Simulation summary

With HSE06 hybrid DFT, we obtain for Y2CuAl3 (space group Cm) (remark: without LO-TO splitting) a highest zone-center phonon of 352 cm-1.
With r2SCAN meta-GGA, we obtain for rhombohedral InGaNAs (space group No. 160) (-1% (0001) biaxial strain) a lowest optical phonon at the zone centre (negative if imaginary) of 34.33 cm⁻¹.
With PET-OMat-S+D3(BJ) (machine-learned potential), we obtain for orthorhombic K2Li2ZrTe4 (potassium lithium zirconium telluride) (space group No. 21) a volume of 32.1 Å³/atom.
Calculations on cubic Ti3Te (titanium telluride) (space group No. 221) with r2SCAN+SOC yield a density of states within about 0.2 eV of the Fermi level of 1.231 states/eV per atom.
With DFT (PBEsol), we obtain for RbCdInBr6 (space group P312) a lowest optical phonon at the zone centre (negative if imaginary) of 32.35 cm⁻¹, a mean electronic relative permittivity of 3.302, a long-wavelength refractive index (mean over directions) of 1.817 and a birefringence (extraordinary less ordinary index) of -0.175.
Calculations on HfCuSi2 (space group P4/nmm) (-2.4% biaxial strain in the (001) plane) with r2SCAN meta-GGA yield a lattice constant a of 3.575 Å, a lattice constant c of 9.201 Å, a density of 8.422 g/cm³, a mean distance to the nearest neighbour of 2.492 Å, a shortest distance from Hf to its first shell of neighbours of 2.685 Å and a longest distance from Hf to its first shell of neighbours of 3.049 Å. When unstrained HfCuSi2 (AsCuSiZr type, P4/nmm) is measured, a = 3.732, c = 8.99 Å (X-ray diffraction).
Calculations on GeSi3O8 (space group P2/m) with HSE06+BSE yield a refractive index at 589 nm with excitons of 1.841.
Calculations on ilmenite-type ZnMnO3 with evGW@r2SCAN yield a theoretical band gap of 4.16 eV.
With r2SCAN meta-GGA, we obtain for Ca4TeSeF4 (space group Cmmm) (+3% biaxial strain in the (001) plane) a lowest optical phonon at the zone centre (negative if imaginary) of 49.09 cm⁻¹.
With r2SCAN meta-GGA, we obtain for hexagonal FeS (iron(II) sulfide) (space group No. 194) a lowest optical phonon at the zone centre (negative if imaginary) of 21.82 cm⁻¹.
With vdW-DF-cx, we obtain for tetragonal Ir3Ga intermetallic (space group No. 123) a density of states within about 0.2 eV of the Fermi level of 0.871 states/eV per atom and a mean Fermi velocity of 4.305 10⁵ m/s.
Calculations on YNi3Ag2 (space group P6/mmm) with SevenNet-l3i5 (machine-learned potential) yield a shear modulus (Hill average) of 47.74 GPa, a Young's modulus (Hill average) of 127.1 GPa, an elastic constant C11 of 208.4 GPa, an elastic constant C12 of 101.5 GPa, an elastic constant C13 of 77.43 GPa and an elastic constant C33 of 199.2 GPa.
Calculations on YAlO3 (space group Pnma) (-1.2% uniaxial strain along [100]) with SevenNet-l3i5 (machine-learned potential) yield an energy relative to the unstrained cell of 1.025 meV/atom and a uniaxial stress, positive in tension of -2.609 GPa.
Calculations on triclinic Hg2SeS (space group No. 1) with r2SCAN+D3(BJ) yield a volume of 25.3 Å³/atom.
Calculations on orthorhombic W2CuRuIr2Rh2 (space group No. 21) with DFT (PBEsol) yield a volume of 13.9 Å³/atom.
Calculations on Zn9Al2Ga (space group P-1) with DFT (PBEsol) yield a theoretical band gap of 0.00 eV.
With DFT (PBEsol), we obtain for cubic MgScIrCu intermetallic (space group No. 216) a volume of 15.6 Å³/atom.
With r2SCAN meta-GGA, we obtain for trigonal ZrMoCN (space group No. 157) a volume of 12.1 Å³/atom.
Calculations on Na3TeH (space group Pm-3m) with DD-RSH-CAM yield a theoretical smallest direct gap of 4.505 eV.
Calculations on tetragonal Na2LiNbS4 (sodium lithium niobium sulfide) (space group No. 111) with HSE06 hybrid DFT yield a volume of 36.3 Å³/atom.
With PBEsol+D3(BJ), we obtain for orthorhombic BeZnTe2 (beryllium zinc telluride) (space group No. 26) (remark: doubtful: it includes the strain energy of another functional's geometry) a formation energy of -0.28 eV/atom.
Calculations on trigonal Ta3TiC2Sn2 (space group No. 156) with TM yield a theoretical band gap of 0.00 eV.
With r2SCAN meta-GGA, we obtain for tetragonal WAu3 intermetallic (space group No. 129) a density of states within about 0.2 eV of the Fermi level of 0.498 states/eV per atom.
With DFT (PBEsol), we obtain for HfPtPd2 (space group P4/mmm) a volume of 15.6 Å³/atom.
Calculations on hexagonal LiBa2AgP2 (lithium barium silver phosphide) (space group No. 187) with PET-MAD-S 1.6 (machine-learned potential) yield an elastic constant C44 of 31.09 GPa, a Poisson's ratio (Hill average) of 0.211, a longitudinal speed of sound in a polycrystal of 4.352 km/s, a transverse speed of sound in a polycrystal of 2.634 km/s and an elastic Debye temperature of 293.4 K.
Calculations on tetragonal MgZn3O4 (magnesium zinc oxide) (space group No. 115) (+1% (001) biaxial strain) with vdW-DF2 yield a theoretical smallest direct gap of 1.179 eV. Measurements on MgZn3O4 (alloy, P63mc) find a band gap of 3.83 eV (film, optical absorption).
With HSE06 hybrid DFT, we obtain for rhombohedral PbSnS2 (lead tin sulfide) (space group No. 160) (remark: without LO-TO splitting) a highest zone-center phonon of 250 cm-1.
Calculations on trigonal TiTaGaC (titanium tantalum gallium carbide) (space group No. 164) (-3% (0001) biaxial strain) with DFT (PBEsol) yield a density of states within about 0.2 eV of the Fermi level of 0.261 states/eV per atom, an energy relative to the unstrained cell of 30.33 meV/atom and a mean in-plane stress, positive in tension of -12.43 GPa.
Calculations on tetragonal Ba3CaMg2 intermetallic (space group No. 123) with PET-OMAD-S (machine-learned potential) yield a volume of 42.6 Å³/atom.
With MACE-MPA-0 (machine-learned potential), we obtain for TiFeIrZn (space group F-43m) a formation energy of -0.41 eV/atom.
With MACE-MPA-0 (machine-learned potential), we obtain for GdAlO3 (space group R-3c) a volume of 10.5 Å³/atom. Experiment gives GdAlO3 (Pnma) a volume of 10.38 Å³/atom (295 K, diffraction).
Calculations on orthorhombic RbBe3ZnPAs2 (space group No. 25) with mBEEF yield a hole mass (harmonic mean over directions) of 0.317 m_e.